First-principles data

CrFeNi4S8 (F-43m) by SevenNet-l3i5 (machine-learned potential) → bulk modulus 114 GPa
Mo2S3Se (Cm), sheet, layer number N = 1 by vdW-DF (remark: doubtful) → electron affinity (EA) 4.12 eV
CsGaS2-mC16 by DFT (PBEsol) → bulk modulus 16 GPa
MgCu2-type ScNi2, tantalum dopant on a scandium site (Ta_Sc), site fraction 1/8 by DFT (PBE) → lattice constant a 6.898 Å, mean dopant–neighbour distance over the 16 closest atoms 2.861 Å, relative change in volume per atom -0.860 %
α-copper indium diselenide, (110) face, 6.1-Å-thick slab by r2SCAN meta-GGA → electron affinity (EA) 4.36 eV [observed: CuInSe2 (chalcopyrite, I-42d): electron affinity 4.48 eV]
GeSi2 (C2/c), (001) face, 12.9 Å thick hydrogen-passivated film by DFT (PBE) → surface energy referenced to the bulk and molecular H2 0.156 J m⁻²
CrGaS2Br2 (Pmm2), sheet, layer number N = 1 by HSE06 hybrid DFT (remark: doubtful) → ionisation energy 6.79 eV
TaNb2C3 (P-3m1), (10-10) face, 5.4-Å-thick slab by DFT (PBE) → work function 4.06 eV
GaAlSb2 (P3m1), neutral antisite antimony on the gallium sublattice (Sb_Ga), calculated in a cell of 36 atoms by HSE06 hybrid DFT (remark: doubtful) → total spin magnetic moment of the cell 0.000 Bohr magnetons
NaCl-type hafnium carbide, (110) face, 11.3-Å-thick slab by DFT (PBE) → calculated band-gap energy 0.00 eV
tantalum pentoxide (Cmmm), (010) face, 13.0-Å-thick slab by PW91 (remark: doubtful: it includes the strain energy of another functional's geometry) → surface formation energy 0.64 J m⁻²
spinel CuTi2S4 (Fd-3m) by DFT (PBEsol) → lattice constant a 9.874 Å [observed: a = 10.006 Å (293 K, diffraction)]
Cd4ZnTe5 (R3m) by DFT (PBEsol) → volume per atom 32.9 Å3/atom
Cd3Hg3S3TeSe2 (P31m) by DFT (PBEsol) → calculated band-gap energy 0.00 eV
MgIn2TiN4 (P-6m2), (11-20) face, 8.8-Å-thick slab by DFT (PBE) → electron affinity (EA) 3.99 eV
Sn5SiGe6 (P3m1) by PET-OMat-S (machine-learned potential) → shear modulus (VRH average) 29.95 GPa, VRH Young's modulus 74.03 GPa, C11 92.24 GPa, C12 27.81 GPa, C13 20.24 GPa, C33 99.40 GPa
Sr2FePtO6 (P4/mmm) by DFT (PBE) → lattice constant a 3.976 Å, c 7.836 Å, theoretical density 7.000 g cm⁻³, avg. NN distance rNN 2.110 Å, Pt–neighbour distance averaged over the 6 closest atoms 1.998 Å
zinc blende boron phosphide, (110) face, 8.0-Å-thick slab by r2SCAN meta-GGA (remark: doubtful: it includes the strain energy of another functional's geometry) → surface formation energy 2.11 J m⁻²
Ga2Al3As4Sb (R3m), (11-20) face, 8.2-Å-thick slab by DFT (PBEsol) → electron affinity (EA) 4.24 eV
CaFe2PAs (I4mm), (100) face, 7.8-Å-thick slab by r2SCAN meta-GGA (remark: doubtful) → density of electronic states g(E) within roughly 0.2 eV on either side of the Fermi level 1.045 states/eV per atom
Ta2Nb2C3 (R3m), neutral Nb vacancy (6-fold site), 28-atom cell by DFT (PBE) → average displacement of first-nearest-neighbor atoms away from the defect site 0.035 Å, maximum change in position of a host atom 0.087 Å
Y3ErNi4Sb4 (P-43m) by PET-OMat-S (machine-learned potential) → formation enthalpy -0.90 eV atom⁻¹
Au5Ag (C2/m) by EAM (force field) → volume per atom 16.9 Å3/atom
cadmium chloride (R-3m) by HSE06 hybrid DFT → calculated minimum direct band gap 4.860 eV [observed: band gap 6.4 eV (single crystal, near-normal-incidence reflectance)]